First-principles data

Within DFT (PBEsol), monoclinic Y<sub>2</sub>TaNbO<sub>8</sub> (P2, #3) is found to have a mean atomic volume of 12.0 Å3/atom.
Ge2Si3 (R-3m) was studied in DFT (PBEsol), where its effective mass of electrons equals 0.27 m_e.
B2 MnNi (+1.2% biaxial strain parallel to (110)) was studied in PET-OMat-S (machine-learned potential) (remark: not the ground state), where its mean atomic volume equals 12.5 Å3/atom. When unstrained MnNi (Pm-3m) is measured, the volume is 13.23 Å³/atom (diffraction).
Within HSE03, orthorhombic VAsBr (Cmmm, #65) (at 2 GPa) is found to have a net spin moment of 0.11 μ_B/atom.
Within rev-vdW-DF2, orthorhombic ordered W<sub>0.75</sub>Mo<sub>0.25</sub>Se<sub>2</sub> (Pmm2, #25) is found to have a mean atomic volume of 20.6 Å3/atom.
hexagonal Sc<sub>2</sub>AlP<sub>3</sub> (P-6m2, #187) was studied in DFT (PBEsol), where its D(E) averaged from about 0.2 eV below to about 0.2 eV above E<sub>F</sub> equals 0.190 states/eV per atom.
Within DFT (PBE), monoclinic SnGe<sub>2</sub>S<sub>3</sub> (Cm, #8) is found to have a calculated electronic band gap of 0.89 eV.
monoclinic ordered CdSe<sub>0.4</sub>Te<sub>0.6</sub> (Cm, #8) was studied in DFT (PBEsol), where its formation energy per atom equals -0.44 eV per atom.
monoclinic In<sub>3</sub>Ga<sub>2</sub>AlP<sub>6</sub> (Cm, #8) was studied in PET-MAD-S 1.6+D3(BJ) (machine-learned potential), where its mean atomic volume equals 22.6 Å3/atom.
Within r2SCAN+rVV10, hexagonal CdH<sub>2</sub>O<sub>2</sub> is found to have a K<sub>0</sub> of 58 GPa. As measured, it has a bulk modulus of 37.6 GPa (powder, 300 K, X-ray diffraction in a diamond anvil cell).
tetragonal PbAl<sub>2</sub>ZrO<sub>6</sub> (P4/mmm, #123) was studied in mBJ, where its calculated electronic band gap equals 2.40 eV.
Cu3SbS4 (I-43m) (on the lattice of Na3SbS4) was studied in DFT-LDA, where its D(E) averaged from about 0.2 eV below to about 0.2 eV above E<sub>F</sub> equals 0.594 states/eV per atom.
SrZrGaSb (Amm2) (-1% uniaxial strain along [100]) was studied in DFT (PBE), where its D(E) averaged from about 0.2 eV below to about 0.2 eV above E<sub>F</sub> equals 0.651 states/eV per atom, its average v<sub>F</sub> equals 3.417 10⁵ m/s and its σ (uniaxial, tension positive) equals -0.517 GPa.
Within LAK, monoclinic In<sub>3</sub>GaTe<sub>2</sub>Se<sub>2</sub> (C2, #5) (uniaxial strain ∥ [001]: -2.4%) is found to have a mean atomic volume of 34.6 Å3/atom.
monoclinic ordered SnS<sub>1.75</sub>Se<sub>0.25</sub> (Pm, #6) was studied in DFT-LDA, where its hole eff. mass (directional harmonic avg.) equals 0.711 m_e.
hexagonal InGaS<sub>3</sub> (P6<sub>3</sub>/mmc, #194) was studied in r2SCAN meta-GGA, where its effective mass of electrons equals 0.07 m_e.